We ran DFT (r2SCAN) on a (011)-oriented surface of Mo3W2Si3 (Ibam, no. 72) and found that its workfunction is 4.56 eV.
We ran DFT (r2SCAN) on ThGe2 (Cmmm) and found that its bulk elastic modulus is 95 GPa.
We ran r²SCANh on SrCdB2O5 (C2/c) and found that its total magnetic moment per atom is 0.00 μ_B/atom.
We ran DFT (r2SCAN) on ZnIn2SiN4 (I-42m) and found that its density is 6.18 g cm⁻³, its formation energy ΔEcp relative to the most competing phases is 66 meV per atom and its crystal binding energy relative to isolated atoms is 4.23 eV/atom.
We ran DFT (r2SCAN) on In2Mg3Se6 (R3, no. 146) and found that its total magnetic moment per atom is 0.00 μ_B/atom.
We ran derived from AMSET without the carriers' screening of phonons (r²SCAN's bands fitted to HSE06's, with spin-orbit coupling), and from the phonons' Boltzmann equation (r²SCAN) on AgZnGaS3 (Cm) and found that its peak n-type ZT at 600 K with the lattice thermal conductivity scaled from 300 K is 0.163.
We ran DFT (r2SCAN) on Cd3NaO4 (Pm-3m, no. 221) and found that its average volume per atom is 12.5 Å³/atom.
We ran r²SCAN+rVV10 on Mg5NdSb4 (P-3m1, no. 164) and found that its average volume per atom is 27.0 Å³/atom.
We ran r²SCAN+rVV10 on Hf5Pb2 (Cmcm) and found that its E_f is -0.10 eV/atom.
When ZrLiS2 (R-3m, no. 166) is calculated with r²SCAN+rVV10, the density is 3.86 g cm⁻³, the formation energy ΔEcp relative to the most competing phases is 19 meV per atom, the crystal binding energy relative to isolated atoms is 5.21 eV/atom and the N(EF) is 0.34 per eV per atom.
We ran isotropic Eliashberg theory in r²SCAN on Ni4Tb3Si4 (Immm, no. 71) and found that its superconducting transition temperature from isotropic Eliashberg theory is 2.0 K.
When Sb4Se3S3 (R3m) is calculated with HSE06+D3, the total magnetic moment per atom is 0.00 μ_B/atom.
When β-GaO(OH) (Pmn21) is calculated with DFT (r2SCAN), the E_f is -1.70 eV/atom. Experiment gives GaO(OH) (Pnma) a formation enthalpy of -705.1 kJ/mol (powder, from solubility measurements and heat-capacity entropy).
When Sr2AlSi3 (Imm2) is calculated with r²SCAN with the coupling to phonons, the Sommerfeld constant from r2SCAN with any spin-orbit coupling correction included is 7.46 mJ/(mol K²).
We ran DFT (r2SCAN) on Zr5Sn3B (P63/mcm) and found that its shear modulus is 82 GPa and its Young's modulus is 199 GPa.
We ran phonons alone in r²SCAN, at 300 K on MgPm (Pm-3m, no. 221) and found that its electron λ_mfp (300 K, r2SCAN) is 2.8 nm.
We ran r²SCAN+U on the (100) surface of PdNb2O6 (C2/c) (remark: perhaps lowered by a distortion) and found that its specific surface energy is 0.63 J/m^2.
When Ga2Se (P-3m1) is calculated with r²SCAN+rVV10, the shear modulus is 31 GPa and the Young's modulus is 77 GPa.
When SnPb4Te5 (R-3m, no. 166) is calculated with r²SCAN+rVV10 (remark: without LO-TO splitting), the top zone-centre optical mode is 129 cm-1.
We ran DFT (r2SCAN) on Mo4Gd4O11 (Pbam, no. 55) and found that its shear modulus is 72 GPa and its Young's modulus is 191 GPa.
When a (021)-oriented surface of Sr4GeN4 (C2/c, no. 15) is calculated with DFT (r2SCAN), the specific surface energy is 0.74 J/m^2.
We ran Boltzmann equation in the hybrid HSE06 on ZnSb4O9 (P2/c, no. 13) and found that its proportion of lattice thermal conductivity due to interband phonon tunnelling at 300 K (Boltzmann transport, HSE06) is 13.02 %, its lattice thermal conductivity anisotropy κ_max/κ_min at 300 K (HSE06) is 1.65, its HSE06 lattice thermal conductivity along the least conductive direction at 300 K is 2.69 W m⁻¹ K⁻¹, its mean relative phonon linewidth at 300 K (HSE06) is 2.6 % and its average lattice thermal conductivity at 300 K from the Boltzmann transport equation (HSE06) is 3.44 W m⁻¹ K⁻¹.
We ran DFT (r2SCAN) on Ga2K2Sb2O7 (P-3m1, no. 164) and found that its total magnetic moment per atom is 0.00 μ_B/atom.
We ran DFT (r2SCAN) on Ti3In2 (R-3m) and found that its E_f is -0.20 eV/atom.
We ran hybrid DFT (HSE06) on stannite copper zinc germanium sulfide (I-42m, no. 121) and found that its calculated Eg is 1.71 eV. Experiment gives it a band gap of 2.25 eV (stannite, 300 K, direct).
When HfSn2O4 (P42/mbc) is calculated with hybrid DFT (HSE06), the calculated Eg is 2.56 eV.
When Cu2ThSi2 (I4/mmm, no. 139) is calculated with r²SCAN, quasi-harmonic to first order, the direction-averaged linear expansion coefficient αL(300 K) computed with the r2SCAN functional is 10.9 ppm/°C, the r2SCAN average linear TEC in the range 300–1000 K is 11.6 ppm/°C, the average Grüneisen parameter at 300 K (r2SCAN) is 1.92 and the r2SCAN thermal pressure coefficient at 300 K is 4.40 MPa/K.
When In4PtSr (Cmcm, no. 63) is calculated with DFT (r2SCAN), the shear modulus is 30 GPa and the Young's modulus is 78 GPa.
When Bi2BaO6 (P-31m, no. 162) is calculated with AMSET without the carriers' screening of phonons (r²SCAN's bands fitted to HSE06's, with spin-orbit coupling), the AMSET electron drift mobility at T = 900 K is 5 cm2/V·s, the maximum n-type power factor at 900 K (AMSET) is 1.8 μW/(cm K²), the AMSET-predicted Seebeck coefficient α at 900 K for 10¹⁹ cm⁻³ electron doping is -336 μV K⁻¹, the maximum n-type thermoelectric figure of merit at 900 K for an assumed κL is 0.15, the AMSET electron mobility along the second-best axis at 900 K is 6 cm2/V·s and the Fröhlich scattering rate for electrons in the pristine material at 900 K is 607.4 per ps.
When CuHf2Ge4 (Cmcm, no. 63) is calculated with DFT (PBEsol), the average volume per atom is 16.5 Å³/atom. When CuHf2Ge4 (Cmcm) is measured, the volume is 16.57 Å³/atom (diffraction).
We ran r²SCAN0 on gahnite (zinc aluminate) and found that its E_f is -2.98 eV/atom. When ZnAl2O4 (Fd-3m) is measured, the formation enthalpy is -493.6 kcal/mol (gahnite, 298 K).
We ran DFT (r2SCAN) on a (31-1)-oriented surface of TaOsSr2O6 (C2/m, no. 12) and found that its specific surface energy is 1.35 J/m^2.